Simulation summary

| Crystal | Symmetry | measured | Method | Volume [Å³ per atom] |
|---|---|---|---|---|
| BaCuScTe$_3$ | #63 | - | r²SCAN | 30 |
| Ag$_2$Th | #191 | volume = 22.65 Å³/atom (diffraction) | PBEsol | 22 |
| BaGe$_2$Mg | #62 | - | PBEsol | 25 |
| As$_2$Cl$_8$O$_3$Te$_2$ | #215 | - | r²SCAN+D4 | 30 |
| CaGe$_2$O$_5$ | #2 | volume = 11.35 Å³/atom (diffraction) | r²SCAN | 11 |
| HfRaS$_3$ | #140 | - | r²SCAN | 25 |
| F$_6$MgTi | #148 | - | r²SCAN | 13 |
| LiRu$_2$Ta | #225 | - | r²SCAN | 14 |